DFT results

Ga₂PSb in No. 156, (112̄0) face, 8.1 Å film
functional: PBEsol
ionization potential: 4.97 eV

ZrNi, slab model of the (010) surface, about 15 Å thick, with Ti for the outermost Zr
functional: PBE
work function: 4.00 eV

Zn₄S₃O in No. 215
functional: SevenNet-0 (machine-learned potential)
atomic volume: 18.0 Å³ per atom

AuGaTe₂ in No. 160, (112̄0) face, 9.1 Å film
functional: PBEsol
remark: doubtful: it includes the strain energy of another functional's geometry
γ_surf: 0.20 J m⁻²

thortveitite (Sc2Si2O7) in C2/m
functional: PBEsol
cell parameter a: 6.486 Å
lattice constant b: 8.502 Å
unit-cell parameter c: 4.702 Å
density ρ: 3.387 g/cm3
⟨dNN⟩: 1.715 Å
interaxial angle β in the conventional cell: 102.6 °
measured: a = 6.503, b = 8.498, c = 4.682 Å (structure refinement, on the paper's own axes), density = 3.39 g/cm³

HfTiGe2Si2 in F222, (110) surface, 6.5 Å film
functional: PBEsol
D(E) averaged from about 0.2 eV below to about 0.2 eV above EF: 0.474 states/eV per atom

Si₃C₂Ge in No. 25, neutral point defect V_Si (site 3 of 4), 24-atom cell, from the pure elements
functional: MACE-MPA-0 (machine-learned potential)
E_f: 0.74 eV

BN in No. 42
functional: rev-vdW-DF2
hole effective mass mh* harmonically averaged over directions: 0.932 m0

SnGe₅ in No. 156, (112̄0) face, 6.3 Å film, hydrogen-capped
functional: rev-vdW-DF2
electron affinity (EA): 3.89 eV

CaH₂ in No. 225, (1 1 0) face, 11.4 Å film
functional: LDA
ionization potential: 3.03 eV

GeBi₂S₂Te₂ in No. 160
functional: LDA
lowest zone-centre optic mode frequency (negative when imaginary): 39.38 cm^-1

Ga₂CO in No. 156
functional: PBE+D3(BJ)
D(E) averaged from about 0.2 eV below to about 0.2 eV above EF: 0.131 states/eV per atom

Mg₂HfTiO₆ in No. 123
functional: MACE-MPA-0 (machine-learned potential)
atomic volume: 12.4 Å³ per atom

alpha-GeSe, nanosheet, 3 layers
functional: rev-vdW-DF2
computed minimum vertical band gap: 0.922 eV
measured: GeSe (Pnma): smallest direct gap = 1.52 eV (nanostructure, 4 layers, diffuse reflectance)

Sr₂TiRuO₆ in No. 87
functional: PBE
D(E) averaged from about 0.4 eV below to about 0.4 eV above EF: 0.283 states/eV per atom
spin polarization around the Fermi energy: -52.42 %
maximum spin magnetic moment on a single atom: 1.372 Bohr magnetons

AlGaAs₂ in No. 8, point defect Hg_Ga (site 3 of 3), 1 in 9
functional: PBEsol
remark: doubtful
total spin moment ms of the cell: 0.210 Bohr magnetons
maximum spin magnetic moment on a single atom: 0.021 Bohr magnetons